Simulation summary

[PET-OMat-S (machine-learned potential)] Hf2BTe in R-3m: energy of formation = -0.72 eV/atom
[GGA-PBEsol] Ba6ZrSe2S6 in Fm-3m: mean electron mass = 0.55 m_e
[r2SCAN+D3(BJ)] SnCaSeO6 in P312: energy of formation = -1.73 eV/atom
[PET-OMAD-S (machine-learned potential)] TaRh2Zn in I4/mmm: energy of formation = -0.58 eV/atom
[GGA-PBEsol] Mg5OTe4 in I-4m2: volume = 26.8 Å³/atom
[PET-MAD-S 1.6 (machine-learned potential)] ScAu4 in I4/m: volume = 17.9 Å³/atom
[r²SCAN] Mo3Nb2 in R-3m: density of states within about 0.2 eV of the Fermi level = 0.533 states/eV per atom
[DD-r2SCANH+SOC] HgCdMg2S2Se2 in Pmm2: computed smallest direct gap = 2.523 eV
[optB88-vdW] Mg2GeO4 in Fd-3m, at 9 GPa: volume = 9.9 Å³/atom; vs observed: Mg2GeO4 (Fd-3m) at ambient pressure: volume = 10.01 Å³/atom (diffraction)
[r2SCAN+D3(BJ)-ATM] Ga5As4Sb in Imm2: energy of formation = -0.38 eV/atom
[PET-OMat-S (machine-learned potential)] Co3IrZr2 in R-3m (remark: without LO-TO splitting): top optical phonon = 291 cm-1
[BEEF-vdW] PtCu2Fe in P4/mmm (remark: doubtful: the cell and its end members may not have kept one structure): energy of mixing from Fe3Pt and Cu3Pt in the Pm-3m structure = 83.25 meV/atom
[HSE] AlSc2InSb4 in R3m, keeping the InGa2AlSb4 lattice: computed band gap = 1.04 eV
[r²SCAN] Na2SICl3Br2 in Fmm2: density = 2.878 g/cm³, mean distance to the nearest neighbour = 2.544 Å, lattice constant a = 9.690 Å, lattice constant b = 10.07 Å, lattice constant c = 11.15 Å, mean distance from the Na site to its 12 nearest neighbours = 3.646 Å
[HSE] Rb2MnSnS4 in I-42m: volume = 27.6 Å³/atom
[r2SCAN+rVV10] TaV2Ru3Co3Pt3 in P-1: density of states within about 0.4 eV of the Fermi level = 0.695 states/eV per atom, energy of mixing from VRuCoPt and TaRuCoPt in the Pmmm structure = 12.31 meV/atom
[r²SCAN] Lu2PdAg in P4/mmm, +1.5% uniaxial strain along [110]: volume = 21.1 Å³/atom
[HSE] Al3Ti3Si2C4 in P-3m1: volume = 11.8 Å³/atom
[AM05] CuRh in Amm2: volume = 12.6 Å³/atom
[r²SCAN] LaCu2Ag3 in P6/mmm: density of states within about 0.2 eV of the Fermi level = 0.656 states/eV per atom, Drude plasma energy (mean over directions) = 4.872 eV, Drude plasma energy (in the basal plane) = 3.772 eV, Drude plasma energy (along c) = 6.539 eV, resistivity times mean free path, ρλ (mean over directions) = 12.07 10⁻¹⁶ Ω m², resistivity times mean free path, ρλ (in the basal plane) = 17.50 10⁻¹⁶ Ω m²
[PET-MAD-S 1.6 (machine-learned potential)] Ag3PS4 in Pmn21: energy of formation = -0.30 eV/atom
[LC-ωPBE] TiSnPtS6 in P3m1: computed smallest direct gap = 5.536 eV
[HSEsol] MoTi2Si2 in C2/m: density of states within about 0.2 eV of the Fermi level = 0.496 states/eV per atom
[SOGGA] HgSr2P2 in I4/mmm: energy of formation = -0.76 eV/atom
[r²SCAN] GaAg2Sr in R-3m: energy of formation = -0.27 eV/atom
[r2SCAN-L] RaO in P63/mmc: volume = 22.6 Å³/atom
[r²SCAN] TaSi3C4 in R3m: volume = 11.3 Å³/atom
[MACE-MPA-0 (machine-learned potential)] Tl2LaAcS4 in P2/m: bulk modulus = 37 GPa
[HSE] Zn4SSe3 in I-42m, -1% uniaxial strain along [001]: computed smallest direct gap = 2.594 eV
[GGA-PBEsol] CuAu-ordered GaInSb2 (remark: without LO-TO splitting): top optical phonon = 202 cm-1
[HSE] C49-TiSi2: density of states within about 0.2 eV of the Fermi level = 0.193 states/eV per atom
[DSH] TiSiC2 in P3m1: computed smallest direct gap = 1.924 eV